U₂RuC₂ [#139], boron atom occupying a carbon lattice site, substitution level 1/10 by DFT (PBEsol) → lattice constant a 3.403 Å, lattice constant c 12.34 Å, mean distance from the doped site to its 6 nearest neighbours 2.389 Å, change in volume per atom 0.509 %
U₂O₂Te [#139] by DFT (PBEsol) → lattice constant a 3.878 Å, lattice constant c 12.15 Å, density 11.55 g/cm³, mean distance to the nearest neighbour 2.492 Å, shortest distance between two atoms 2.294 Å; vs expt.: a = 3.964, c = 12.564 Å (tetragonal)
Ag₄Cu₄Ti₂SeS₇ [#8], dopants far apart by hybrid DFT (HSE06) → lattice constant a 24.88 Å, lattice constant b 7.935 Å, lattice constant c 7.946 Å, shortest distance between the two Se atoms 7.074 Å
zinc(II) bromide (ZnBr₂) [#137] by r2SCAN+D3(BJ) → lattice constant a 3.844 Å, lattice constant c 11.50 Å; vs expt.: a = 3.87, c = 11.4 Å (HgI2 type (C13), tetragonal)
Ti₃VFe₄ [#123], manganese atom occupying an iron lattice site (8-fold site), substitution level 1/16 by DFT (r2SCAN) (remark: doubtful) → lattice constant a 2.976 Å, lattice constant c 11.97 Å, mean distance from the doped site to its 8 nearest neighbours 2.583 Å, change in volume per atom -0.400 %
RuCo₅Ni₄ [#6], manganese atom occupying a cobalt lattice site (site 3 of 5), 20% Mn-doped by DFT (r2SCAN) → lattice constant a 4.326 Å, lattice constant b 4.104 Å, lattice constant c 6.712 Å, mean distance from the doped site to its 12 nearest neighbours 2.536 Å, change in volume per atom 2.424 %
Mg₂BiO₄ [#141] by DFT (r2SCAN) → lattice constant a 6.246 Å, lattice constant c 8.834 Å
CaCu₂O₃ [#59], bismuth atom occupying a calcium lattice site, substitution level 1/8 by DFT (r2SCAN) → lattice constant a 4.162 Å, lattice constant b 10.00 Å, lattice constant c 3.570 Å, mean distance from the doped site to its 6 nearest neighbours 2.390 Å, change in volume per atom 1.465 %
Na₃InCl₆ [#146], lead atom occupying a sodium lattice site (site 3 of 3), substitution level 1/9 by hybrid DFT (HSE06) → lattice constant a 6.980 Å, lattice constant c 18.95 Å, mean distance from the doped site to its 6 nearest neighbours 2.923 Å, change in volume per atom 4.707 %
C2A (Ca₂Al₂O₅) [#46], copper atom occupying a calcium lattice site, substitution level 1/8 by hybrid DFT (HSE06) → lattice constant a 14.20 Å, lattice constant b 5.382 Å, lattice constant c 5.241 Å, mean distance from the doped site to its 7 nearest neighbours 2.297 Å, change in volume per atom -1.399 %
Heusler TiCo₂Al [#225] by DFT (r2SCAN) → lattice constant a 5.798 Å; vs expt.: a = 5.847 Å
LiNbO3-type zinc tin trioxide [#161] by DFT (r2SCAN) → lattice constant a 5.270 Å, lattice constant c 14.02 Å; vs expt.: a = 5.262, c = 14.003 Å (powder)
Cr₅B₆ [#65], manganese atom occupying a chromium lattice site (site 2 of 3), substitution level 1/20 by DFT (PBEsol) → lattice constant a 2.911 Å, lattice constant b 20.69 Å, lattice constant c 2.883 Å, mean distance from the doped site to its 7 nearest neighbours 2.134 Å, change in volume per atom -0.122 %
HfNb₂TiO₈ [#5] by DFT (r2SCAN) → lattice constant a 5.586 Å, lattice constant b 10.05 Å, lattice constant c 5.583 Å
Zr2SnSiTe2 [P-4m2] by DFT (r2SCAN) → lattice constant a 3.938 Å, lattice constant c 8.836 Å
Cs₂LiIrBr₆ [#164] by hybrid DFT (HSE06) → lattice constant a 7.666 Å, lattice constant c 6.530 Å
MgAg₂SnSe₄ [#121], arsenic atom occupying a selenium lattice site, 25% As-doped by DFT (r2SCAN) → lattice constant a 5.831 Å, lattice constant c 12.72 Å, mean distance from the doped site to its 4 nearest neighbours 2.563 Å, change in volume per atom -1.575 %
Bi₂Pd [#225], magnesium atom occupying a bismuth lattice site, substitution level 1/16 by DFT (r2SCAN) → lattice constant a 6.770 Å, mean distance from the doped site to its 4 nearest neighbours 2.890 Å, change in volume per atom -1.591 %
TiMoN2 [P63/mmc], Nb substituting for Mo, 1 in 8 by DFT (r2SCAN) → lattice constant a 2.871 Å, lattice constant c 11.11 Å, mean distance from the doped site to its 6 nearest neighbours 2.167 Å, change in volume per atom 0.633 %
Fe₂CoPd [#123], rhodium atom occupying a cobalt lattice site (14-fold site), 8.33% Rh-doped by DFT (PBEsol) → lattice constant a 2.716 Å, lattice constant c 19.86 Å, mean distance from the doped site to its 14 nearest neighbours 2.615 Å, change in volume per atom 0.657 %
AgCu₅Zn₄ [#123] by DFT (r2SCAN) → lattice constant a 2.955 Å, lattice constant c 14.68 Å, density 8.899 g/cm³, mean distance to the nearest neighbour 2.532 Å, shortest distance between two atoms 2.500 Å
τ4-FeAl₃Si₂ [#60], cobalt atom occupying an iron lattice site, substitution level 1/4 by DFT (r2SCAN) → lattice constant a 6.010 Å, lattice constant b 6.012 Å, lattice constant c 9.439 Å, mean distance from the doped site to its 10 nearest neighbours 2.479 Å, change in volume per atom -0.049 %
Ni₅GaAs [#123], cobalt atom occupying an arsenic lattice site, substitution level 1/4 by DFT (r2SCAN) → lattice constant a 3.613 Å, lattice constant c 6.371 Å, mean distance from the doped site to its 8 nearest neighbours 2.333 Å, change in volume per atom -0.154 %
Ta₂W₂SSe₇ [#156] by r2SCAN+D3(BJ) → lattice constant a 3.356 Å, lattice constant c 25.79 Å
BaNbP₂O₈ [#164], silicon atom occupying a phosphorus lattice site, substitution level 1/6 by DFT (r2SCAN) → lattice constant a 5.254 Å, lattice constant c 7.448 Å, mean distance from the doped site to its 4 nearest neighbours 1.618 Å, change in volume per atom 0.434 %
HfV2WN2 [P4mm] by DFT (r2SCAN) → lattice constant a 3.083 Å, lattice constant c 7.385 Å, density 11.64 g/cm³, mean distance to the nearest neighbour 2.115 Å, shortest distance between two atoms 2.004 Å
CuAu-type NiPt, silver atom occupying a nickel lattice site, 25% Ag-doped by DFT (r2SCAN) → lattice constant a 2.729 Å, lattice constant c 3.743 Å, mean distance from the doped site to its 12 nearest neighbours 2.701 Å, change in volume per atom 6.211 %
Cs₂WO₂F₄ [#12], sulfur atom occupying an oxygen lattice site, substitution level 1/8 by DFT (r2SCAN) → lattice constant a 11.27 Å, lattice constant b 6.328 Å, lattice constant c 5.061 Å, mean distance from the doped site to its nearest neighbour 2.275 Å, change in volume per atom 4.723 %
Fe5CoNi4 [P4/mmm], Li substituting for Ni (site 2 of 2), 25% Li by DFT (PBEsol) → lattice constant a 2.457 Å, lattice constant c 18.41 Å, mean distance from the doped site to its 12 nearest neighbours 2.649 Å, change in volume per atom 3.254 %
Mn₂RhSe₄ [#1] by DFT (r2SCAN) → lattice constant a 3.703 Å, lattice constant b 6.423 Å, lattice constant c 6.965 Å
Zr₄C₂TeSe [#187] by DFT (r2SCAN) → lattice constant a 3.521 Å, lattice constant c 12.94 Å
SnGe₂Si₉ [#8], magnesium atom occupying a tin lattice site, substitution level 1/4 by DFT (r2SCAN) → lattice constant a 17.38 Å, lattice constant b 3.858 Å, lattice constant c 7.906 Å, mean distance from the doped site to its 4 nearest neighbours 2.552 Å, change in volume per atom -0.495 %